Computed values

| crystal | symmetry | system | functional | remark | result | experiment |
|---|---|---|---|---|---|---|
| InSbO4 | Cmmm | cell parameters taken from BiSbO4 | CHGNet 0.3.0 (machine-learned potential) | - | shear modulus (Hill average) 39.71 GPa; Young's modulus (Hill average) 101.3 GPa; Poisson's ratio (Hill average) 0.276; longitudinal speed of sound in a polycrystal 4.760 km/s; transverse speed of sound in a polycrystal 2.649 km/s; elastic Debye temperature 358.5 K | - |
| Na2Pt3O4 | Immm | on the lattice of Na2Pd3O4 | DFT (LDA) | - | calculated band gap 0.32 eV | - |
| RhCo2Cu2Al | Imm2 | - | DFT-r2SCAN | doubtful: the average over energy may be far from the value at the Fermi level itself, and can even change the other way | density of states within about 0.2 eV of the Fermi level 0.697 states/eV per atom | - |
| ScAl2GaN4 | Cmmm | - | LAK | - | mean electron mass 0.58 m_e | - |
| Ni5Si2 | C2/c | - | DFT-r2SCAN | - | density 7.657 g/cm³; mean distance to the nearest neighbour 2.273 Å; lattice constant a 11.02 Å; lattice constant b 5.661 Å; lattice constant c 4.863 Å; β of the conventional cell 90.01 ° | Ni5Si2 (hexagonal, P321): density = 7.58 g/cm³ |
| Hg2Cd4S3Se3 | P3m1 | - | DFT-PBEsol | - | volume 26.7 Å³/atom | - |
| InCuBi2O2S2 | P-4m2 | - | DFT (LDA) | - | volume 17.9 Å³/atom | - |
| ReF6 | R-3 | - | PBEsol+SOC | - | largest spin moment on one atom 0.498 μB; largest orbital moment on one atom, in size 0.186 μB | - |
| TiCoNiAl | P42/mmc | - | DFT-PBEsol | - | density of states within about 0.4 eV of the Fermi level 0.813 states/eV per atom; energy relative to the F-43m order 84.07 meV/atom | - |
| NbIrCo2 | Amm2 | +2% [010] uniaxial strain | DFT-r2SCAN | - | lattice constant a 4.210 Å; lattice constant b 5.452 Å; lattice constant c 9.105 Å; density 12.81 g/cm³; mean distance to the nearest neighbour 2.559 Å; shortest distance from Co to its first shell of neighbours 2.538 Å | - |
| 1T-PdS2 | - | - | vdW-DF-cx | - | energy of formation -0.51 eV/atom | PdS2 (Pbca): formation enthalpy = -18.7 kcal/mol, or -0.27 eV/atom (298 K) |
| La3MnSb5 | P63/mcm | - | WC | - | net moment 0.38 μB/atom | - |
| Sn3Zn3Se5Te | P3m1 | - | WC | doubtful: the gap is so narrow that the bands may be crossed or inverted | calculated band gap 0.03 eV | - |
| spinel Ni2GeO4 | - | under an applied pressure of 7.5 GPa | PBEsol+DMFT | - | calculated band gap 4.11 eV | - |
| MnIn2 | P4/mmm | - | DFT-PBEsol | - | longitudinal speed of sound in a polycrystal 4.297 km/s; transverse speed of sound in a polycrystal 2.487 km/s; elastic Debye temperature 300.9 K | - |
| Pb3Sc2O6 | I4/mmm | - | SG4 | without LO-TO splitting | top optical phonon 594 cm-1 | - |
| MoWIr2Co4 | Amm2 | - | MACE-MPA-0 (machine-learned potential) | - | volume 12.8 Å³/atom | - |
| Ba3SrMg4 | P4/mmm | -1.5% [001] uniaxial strain | DFT-HSE06 | - | density of states within about 0.2 eV of the Fermi level 0.652 states/eV per atom | - |
| HfMnRhFe | F-43m | - | DFT-PBEsol | doubtful: the cell is unstable against strain in DFT | shear modulus (Hill average) 73.63 GPa; Young's modulus (Hill average) 196.0 GPa; elastic constant C11 273.4 GPa; elastic constant C12 153.4 GPa; elastic constant C44 84.45 GPa; Poisson's ratio (Hill average) 0.331 | - |
| L10 CoPt | - | - | DFT-r2SCAN | - | density of states within about 0.2 eV of the Fermi level 0.754 states/eV per atom; mean Fermi velocity 4.518 10⁵ m/s; spin polarisation near the Fermi level -60.70 %; largest spin moment on one atom 2.164 μB | ordered moment = 1.7 μB (for Co, on a powder) |
| Ni2Co3 | I4/mmm | - | PET-OMat-S (machine-learned potential) | - | energy of formation 0.00 eV/atom | - |
| Sc2OsCu | P4/mmm | - | DFT-r2SCAN | - | density of states within about 0.2 eV of the Fermi level 0.564 states/eV per atom; mean Fermi velocity 4.714 10⁵ m/s; shear modulus (Hill average) 57.39 GPa; Young's modulus (Hill average) 148.8 GPa; elastic constant C11 220.9 GPa; elastic constant C12 82.57 GPa | - |
| Pd3InSnBi | R3 | - | PET-OMAD-S (machine-learned potential) | - | lowest optical phonon at the zone centre (negative if imaginary) 47.07 cm⁻¹ | - |
| α-Hg2MoO4 | - | - | DFT-PBEsol | - | mean electron mass 0.58 m_e | - |